First-principles data

Formula & Space group & System & experiment & Method & Remark & Magnetic moment [μB/atom] \\
\hline
B2 MnNi & Pm-3m & - & - & PBEsol & - & 2.16 \\
Sr2NiOsO6 & I4/m & - & - & PBE+U & - & 0.40 \\
K₄NiBi₂ & C222₁ & - & - & PBE & - & 0.00 \\
Co3Sn2S2 & R-3m & spins alternating (0001) planes & Co3Sn2S2 (R-3m): net moment 0.129 μB/atom (roughly, at 2 K, by SQUID magnetometry, on a single crystal) & PBEsol & - & 0.00 \\
MnCoPd3Ni3 & P-4m2 & - & - & PBEsol & - & 1.10 \\
YTi₄Cu₃O₁₂ & Im3̄ & - & - & PBEsol & - & 0.10 \\
IrCo & C2/m & - & - & PBE & - & 0.84 \\
VMoN2 & P4/mmm & - & - & HSE06 & doubtful & 0.01 \\
BaMn₂SnO₆ & P4/mmm & under an applied pressure of 3 GPa & - & LDA & - & 0.59 \\
CuTiF₆ & P1̄ & - & - & PBEsol & - & 0.12 \\
InNiSb & Pna2₁ & - & - & PBE & - & 0.00 \\
Ti₃ReS₅Se₃ & P3m1 & using the Mo₃ReS₅Se₃ cell parameters & - & optB88-vdW & - & 0.00 \\